Simulation summary

PET-OMat-S (machine-learned potential) predicts that CuPt-ordered In0.5Ga0.5Sb (#160) (-1.5% isotropic strain within the (0001) plane) has a minimum optical phonon frequency ω_min at the Γ point (imaginary modes negative) of 31.27 1/cm.

SevenNet-0 (machine-learned potential) predicts that BaSrTiNbO6 (#216) has a bulk modulus B of 158 GPa.

RPBE predicts that hcp Cu (P63/mmc) has a minimum optical phonon frequency ω_min at the Γ point (imaginary modes negative) of 100.5 1/cm.

GW (G0W0@PBE) predicts that orthorhombic Ca2Si (#62) (+5.4% [100]/[010] shear strain) has a computed minimum direct energy gap of 0.606 eV. Measurements on unstrained Ca2Si (Pnma) find a band gap of 0.9 eV (298 K).

GGA-PBEsol predicts that NiVSbO6 (Cc) (on the lattice of NiVBiO6) (remark: doubtful: the gap is so narrow that the bands may be crossed or inverted) has a computed bandgap of 0.14 eV.

GGA-PBEsol gives Zn4SnSiO8 (#82) (remark: doubtful) a direction-averaged hole mass m_h (harmonic mean) of 3.382 m_e.

rev-vdW-DF2 predicts that NaLiC2 (C2/c) (+1.5% biaxial strain in the (001) plane) has a computed bandgap of 3.58 eV.

optB86b-vdW gives D023 TiAl3 a formation energy from the elements of -0.42 eV/atom. Experiment gives TiAl3 (γ, I4/mmm) a formation enthalpy of -142.3 kJ/mol.

GGA-PBEsol gives sinoite (Si2N2O) ((010) plane strained biaxially by +3.6%, remaining dimensions unchanged) (remark: without LO-TO splitting) an ω_max(Γ) of 977 1/cm.

PET-OMAD-S (machine-learned potential) predicts that WTiS3Se (#156) (remark: doubtful: it includes the strain energy of another functional's geometry) has a formation energy from the elements of -0.91 eV/atom.

PBE+D3(BJ) predicts that Hf2ZrSSe5 (#156) ((0001) plane strained biaxially by +1.5%, remaining dimensions unchanged) has an energy difference ΔE with respect to the unstrained lattice of 4.664 meV atom⁻¹ and a half-trace of the in-plane stress tensor (compression negative) of 2.082 GPa.

PET-OMat-S (machine-learned potential) predicts that ZnO (F-43m) (-1.5% biaxial strain in the (111) plane) has a minimum optical phonon frequency ω_min at the Γ point (imaginary modes negative) of 373.3 1/cm.

r2SCAN+D4 gives ThAu (Cmcm) an electronic DOS in a window of about ±0.2 eV centered on the Fermi energy of 1.028 states/eV per atom and a Fermi velocity averaged over the Fermi surface of 3.339 10⁵ m/s.

r²SCAN gives NaCl-type CsCl (remark: without LO-TO splitting) an ω_max(Γ) of 102 1/cm. Measurements on CsCl (Pm-3m) find a highest zone-centre phonon of 101 cm⁻¹ (film, far-infrared transmission).

LDA gives Zn3PSb (#25) ((001) plane strained biaxially by +2.4%, remaining dimensions unchanged) an electronic DOS in a window of about ±0.2 eV centered on the Fermi energy of 0.170 states/eV per atom and a half-trace of the in-plane stress tensor (compression negative) of 3.352 GPa.

MACE-MPA-0 (machine-learned potential) predicts that YAgOTe (#156) (remark: doubtful: it relaxed to a cell whose proportions differ from the given one's by over 8%) has a mean atomic volume of 23.5 Å^3/atom.

LDA predicts that MnFeCo3Pd3 (#47) has a net spin moment of 1.27 μB per atom.

PET-OMat-S+D3(BJ) (machine-learned potential) predicts that MgS (#156) has a mean atomic volume of 22.2 Å^3/atom. In experiments on MgS (Fm-3m), the volume is 17.61 Å³/atom (diffraction).

GGA-PBEsol gives Pd2Ni2GeSi3 (#6) a formation energy from the elements of -0.54 eV/atom.

LDA predicts that cubic perovskite KMnF3 (Pm-3m) (remark: not the ground state) has a highest spin moment of any atom of 4.140 μB. In experiments on KMnF3 (Pm-3m), the ordered moment is 5.1 μB (perovskite, for Mn, neutron diffraction).

GGA-PBE gives W3Re (#223) a formation energy from the elements of 0.02 eV/atom.

PET-OMat-S (machine-learned potential) predicts that FeRu (#166) (remark: not the ground state) has a minimum optical phonon frequency ω_min at the Γ point (imaginary modes negative) of 108.9 1/cm.

GGA-PBEsol gives LuScSi2O7 (C2) a minimum optical phonon frequency ω_min at the Γ point (imaginary modes negative) of 123.2 1/cm.

SevenNet-0 (machine-learned potential) predicts that TiNbRu2 (#225) (under 5 GPa pressure) has a minimum optical phonon frequency ω_min at the Γ point (imaginary modes negative) of 70.64 1/cm.